L12 Pt3Ag | AM05 | frequency of the lowest Γ-point optical mode (negative values denote imaginary frequencies): 127.4 cm-1
BaSnS3 [C2/m, monoclinic] | HSE06 | V/N: 26.2 A^3/atom
ordered Cd0.5Zn0.5S0.5Se0.5 [Pmm2, orthorhombic] | PBE0 | calculated energy band gap: 2.67 eV; vs expt.: Cd0.5Zn0.5S0.5Se0.5 (wurtzite, P63mc): band gap = 2.45 eV (film, 300 K, optical transmission)
TaAu [Pmma, orthorhombic] | PBEsol (remark: without LO-TO splitting) | highest phonon wavenumber at q = 0 (without LO–TO splitting): 166 cm-1
Sr2Cu3AgTe4 [C222, orthorhombic] | revTPSS | harmonic mean of the directional hole effective masses: 0.473 m₀
ordered W2.5Mo0.5Si [P-4m2, tetragonal] | PBEsol | calculated energy band gap: 0.00 eV
K3YNb2O8 [P-3m1] | SevenNet-l3i5 (machine-learned potential) | enthalpy of formation: -2.57 eV per atom
ZnPbSn2P3Sb [P1, triclinic], -0.5% biaxial strain in the (100) plane | PET-OMAD-S (machine-learned potential) | V/N: 26.6 A^3/atom